## LiY2C3O9F in P-6m2
HSE06+BSE results
binding energy of the lowest direct exciton: 2.068 eV
refractive index at 589 nm with excitons: 1.816

## hexagonal CdS, +1.5% biaxial strain in the (0001) plane
r²SCAN results
volume: 25.9 Å³/atom
experiment: unstrained CdS (P63mc): volume 25.12 Å³/atom (diffraction)

## LaPt4Zn2 in I4/mmm
LDA results
density of states within about 0.2 eV of the Fermi level: 0.498 states/eV per atom

## InGa4BSb6 in P3m1
LDA results
remark: doubtful: it includes the strain energy of another functional's geometry
energy of formation: 0.08 eV/atom

## MgHg4S4Se in R3m, -1.6% biaxial strain in the (0001) plane
r²SCAN+D3(BJ) results
energy relative to the unstrained cell: 3.706 meV/atom
mean in-plane stress, positive in tension: -1.438 GPa

## MgPd5 in Cmmm
r²SCAN+SOC results
density of states within about 0.2 eV of the Fermi level: 0.968 states/eV per atom

## Sc2InYN4 in Cmmm
GGA-PBEsol results
remark: doubtful
static permittivity: 103.8

## HfAg2 in P4/nmm, at 5 GPa
rev-vdW-DF2 results
volume: 18.0 Å³/atom

## Y2MoAl3 in R-3m
rSCAN results
density of states within about 0.2 eV of the Fermi level: 0.737 states/eV per atom

## Ta4RhCu in Cmmm
HSE results
volume: 16.5 Å³/atom

## RhPdZnAl in P4mm
HSE results
volume: 13.6 Å³/atom

## LaAuPdGe2 in I-4m2
MACE-MPA-0 (machine-learned potential) results
lowest optical phonon at the zone centre (negative if imaginary): 35.02 cm⁻¹